r²SCAN predicts that Cu2 Se3 Tl2 [I4/mmm] has a formation energy per atom of -0.29 eV/atom.
r²SCAN predicts that Lu2 Ru1 Tl1 [P4/mmm] has a formation energy per atom of -0.51 eV/atom.
r²SCAN+rVV10 predicts that In1 Nb1 Ti2 [Fm-3m] has a formation energy per atom of -0.17 eV/atom.
GGA-PBEsol gives Al6 Na1 Sc1 [Fm-3m] a formation energy per atom of -0.15 eV/atom.
r²SCAN gives Cs1 Li2 P1 S4 [I-42m] a formation energy per atom of -1.08 eV/atom.
rev-vdW-DF2 predicts that Cl2 O1 Ru1 [Immm] has a formation energy per atom of -0.91 eV/atom.
HSE gives TaPtGa [F-43m] a formation energy per atom of -0.75 eV/atom.
r²SCAN+rVV10 predicts that dichlorophosphazene (PNCl2) [Cmc21] has a formation energy per atom of -0.77 eV/atom. Experimentally, P3N3Cl6 (Pnma) has a formation enthalpy of -194.1 kcal/mol (298 K).
r²SCAN predicts that Al1 Co1 O3 [R3c] has a formation energy per atom of -2.31 eV/atom.
r²SCAN predicts that Al1 F6 K1 Mg1 [Imma] has a formation energy per atom of -3.71 eV/atom.
r²SCAN+rVV10 predicts that Cu1 P3 Si2 [Cmc21] has a formation energy per atom of -0.26 eV/atom.
r²SCAN+rVV10 gives Ca2 I1 Si2 [R-3m] a formation energy per atom of -0.85 eV/atom.
r²SCAN+rVV10 predicts that K1 Mg1 Na2 P1 [P4/nmm] has a formation energy per atom of -0.45 eV/atom.
r²SCAN+rVV10 predicts that Cu4 Te4 Ti1 [P-43m] has a formation energy per atom of -0.32 eV/atom.
r²SCAN predicts that CuAl2-type iron digermanide has a formation energy per atom of 0.10 eV/atom.
r²SCAN+rVV10 gives Ba2 F6 Mg1 [I4/mmm] a formation energy per atom of -4.12 eV/atom.
r²SCAN gives Hf2 Sb1 Ti1 [I-4] a formation energy per atom of -0.42 eV/atom.
r²SCAN+rVV10 gives Cd1 Cs1 Cu1 S2 [C2221] a formation energy per atom of -0.86 eV/atom.
rev-vdW-DF2 predicts that I1 Sb2 Se1 [P-3m1] has a formation energy per atom of -0.22 eV/atom.
r²SCAN+U predicts that Mn3 O6 W1 [R3] has a formation energy per atom of -2.13 eV/atom.
GGA-PBE predicts that CaNiBeN [P4/nmm] has a formation energy per atom of -0.54 eV/atom.
r²SCAN+D4 predicts that Br1 Cd1 Hg1 Sb1 [Pmma] has a formation energy per atom of -0.39 eV/atom.
PBE0 predicts that sodium cyanate (NaOCN) [R3m] has a formation energy per atom of -0.96 eV/atom. Measurements on it find a formation enthalpy of -405 kJ/mol (298.15 K, critically evaluated thermochemical data).
r²SCAN+rVV10 gives rhombohedral cesium germanium trichloride a formation energy per atom of -1.60 eV/atom.